DFT results

According to PBEsol, V3Se4 (C2/m) has a shortest distance from V to its first shell of neighbours of 2.417 Å and a longest distance from V to its first shell of neighbours of 2.796 Å.
At the GW (G0W0@PBE) level, ordered InGa0.5Al0.5O3 (R3) shows a calculated band gap of 3.71 eV.
According to PET-MAD-S 1.6 (machine-learned potential), GaInS2Te (Imm2) has a formation energy of -0.70 eV per atom.
According to PBE, CdPb3SeTe3 (Pmmm) (-3.6% uniaxial strain along [010]) has a calculated band gap of 0.00 eV.
At the MACE-MPA-0 (machine-learned potential) level, ordered Mg2Sn0.5Si0.5O4 (F-43m) (remark: without LO-TO splitting) shows a highest zone-center phonon of 755 cm⁻¹.
At the HSE06@PBE level, ordered Sn0.2Si0.8C (P3m1) shows a calculated band gap of 1.81 eV.
At the PBE+rVV10L+U level, SbTiO3 (P4mm) shows a density of states within about 0.2 eV of the Fermi level of 0.160 states/eV per atom, a spin polarisation near the Fermi level of 74.72 % and a largest spin moment on one atom of 0.763 μB.
At the HSE06 level, AgBiS2 (silver bismuth disulfide) (P3m1) shows a calculated band gap of 1.88 eV. In experiments on AgBiS2 (alloy, Fm-3m), the band gap is 0.98 eV (295 K, UV-Vis-NIR absorption).
At the GW (G0W0@PBE) level, h-boron nitride (P63/mmc) (started as P63/mmc) shows a calculated smallest direct gap of 5.110 eV. When BN (hexagonal layered, P63/mmc) is measured, the smallest direct gap is 6.36 eV (film, 300 K, photocurrent excitation spectroscopy).
According to PBE+U, InPrGd (Pnma) has a volume of 31.1 Å³ per atom.
At the MS2 level, Si7C (Amm2) (-1.2% biaxial strain in the (001) plane) shows a calculated band gap of 0.00 eV.
According to LDA, CoRh (R-3m) (remark: not the ground state) has a magnetic moment of 0.69 μB per atom.